| Formula | Symmetry | Case | measured | Method | Result |
|---|---|---|---|---|---|
| hexagonal close-packed rhodium metal | - | at 4 GPa | Rh (Fm-3m): product of resistivity and mean free path = 4.5 10⁻¹⁶ Ω m² (film, by Fuchs' model, Fuchs-Sondheimer fit of resistivity against thickness); Rh (Fm-3m) at ambient pressure: plasma energy = 5.19 eV (from infrared Drude fit, optical), plasma energy = 4.16 eV (from infrared Drude fit, optical) | PBEsol | density of states within about 0.2 eV of the Fermi level 1.593 states/eV per atom; Drude plasma energy (mean over directions) 8.583 eV; Drude plasma energy (in the basal plane) 8.034 eV; Drude plasma energy (along c) 9.588 eV; resistivity times mean free path, ρλ (mean over directions) 3.634 10⁻¹⁶ Ω m²; resistivity times mean free path, ρλ (in the basal plane) 4.480 10⁻¹⁶ Ω m² |
| Pt7Ag | Fm-3m | - | - | HSE06 | volume 15.3 Å³ per atom |
| Sc3SeO2 | Immm | - | - | PBEsol | formation energy -2.32 eV per atom |
| ScGa2AlN4 | Amm2 | +1.5% uniaxial strain along [100], other dimensions held | - | MACE-MPA-0 (machine-learned potential) | energy relative to the unstrained cell 2.458 meV/atom; uniaxial stress, positive in tension 4.257 GPa |
| CoAuBi3 | P21/m | -1% biaxial strain in the (001) plane | - | r2SCAN | lowest optical phonon at the zone centre (negative if imaginary) 29.21 cm⁻¹ |
| RuRh | I41/amd | - | - | r2SCAN+SOC | density of states within about 0.2 eV of the Fermi level 1.184 states/eV per atom; mean Fermi velocity 5.011 10⁵ m/s |
| KYS2 | R-3m | - | - | LMBJ | theoretical smallest direct gap 4.033 eV |
| Ag4SrAs2 | R-3m | - | - | HISS | density of states within about 0.2 eV of the Fermi level 0.026 states/eV per atom |